PBEsol predicts that Cr2 Mo1 N4 W1 [P3m1, No. 156] (biaxial ε∥ = +1.6%, (0001) plane) has a N(E) within ~0.4 eV of EF of 0.621 states/eV per atom.

CHGNet 0.3.0 (machine-learned potential) gives wurtzite aluminum phosphide a VRH shear modulus G of 8.51 GPa, a VRH Young's modulus of 24.69 GPa, an elastic modulus C11 of 96.17 GPa, an elastic modulus C12 of 83.77 GPa, an elastic modulus C13 of 70.46 GPa and an elastic modulus C33 of 99.18 GPa.

PBE predicts that Mg1 O8 Ta2 Zr1 [Cm, No. 8] has a calculated band gap of 3.3 eV.

PET-OMat-S (machine-learned potential) predicts that P2 S3 Zr3 [P-62m, No. 189] (remark: without LO-TO splitting) has a top zone-centre optical mode of 388 cm-1.

PBEsol predicts that O6 Sn1 Sr1 Ti2 [Amm2, No. 38] (remark: doubtful) has a hole effective mass (harmonic mean over directions) of 1.501 m_e.

PET-OMat-S (machine-learned potential) predicts that orthorhombic lutetium chromite (biaxial ε∥ = +2%, (001) plane) (remark: not the ground state) has a ΔE vs. the undeformed cell of 8.848 meV/atom and a ⟨σ∥⟩ (tension positive) of 6.262 GPa.

PBEsol gives Co2 Cu7 Fe3 [P-4m2, No. 115] a net spin moment of 1.0 Bohr magnetons per atom.

LDA predicts that a 2D slab of chromium ditelluride (+1.6% uniaxial strain along the shortest lattice vector) has a N(E) within ~0.2 eV of EF of 0.635 states/eV per atom, a spin polarization near EF of 71.54 %, a maximum local spin moment of 2.962 Bohr magnetons, a ΔE vs. the undeformed cell of 1.454 meV/atom and a uniaxial membrane stress (negative in compression) of 0.738 N/m.

PBEsol predicts that orthorhombic calcium hydride has a lowest Γ-point phonon frequency excluding acoustic modes (imaginary reported as negative) of 126.8 cm-1, an average high-frequency dielectric constant of 4.683 and a long-wavelength index of refraction (isotropic average) of 2.164.

PBEsol gives tetragonal barium titanate [P4mm, No. 99] (biaxial ε∥ = -0.5%, (001) plane) a ΔE vs. the undeformed cell of 0.626 meV/atom and a ⟨σ∥⟩ (tension positive) of -1.478 GPa.

MACE-MPA-0 (machine-learned potential) predicts that NdZnSbO [P4/nmm] (+1.5% biaxial strain in the (001) plane) has a volume per atom of 21 A^3/atom.

PBEsol predicts that ThAu2Al2 [P4/nmm] (+0.75% biaxial strain in the (110) plane) has a volume per atom of 20 A^3/atom.

PBEsol gives purple gold (AuAl2) (at 8 GPa) a calculated band gap of 0.0 eV. As measured, AuAl2 (Fm-3m) at ambient pressure has a band gap of 0 eV (a metal, no gap).

SevenNet-0 (machine-learned potential) gives Al1 S4 Ta1 [Cmmm, No. 65] a formation enthalpy of -0.9 eV per atom.

PET-OMat-S (machine-learned potential) gives CuAuZn2Ge2 [R3m] (-1% uniaxial strain along [0001]) a volume per atom of 18 A^3/atom.

r2SCAN+rVV10 predicts that silicon disulfide [P2_1/c, No. 14] (biaxial ε∥ = +1.5%, (100) plane) (remark: without LO-TO splitting) has a top zone-centre optical mode of 600 cm-1. In experiments on unstrained SiS2 (bulk chain structure of edge-sharing tetrahedra, Ibam), the highest zone-centre phonon is 630 cm⁻¹ (Raman).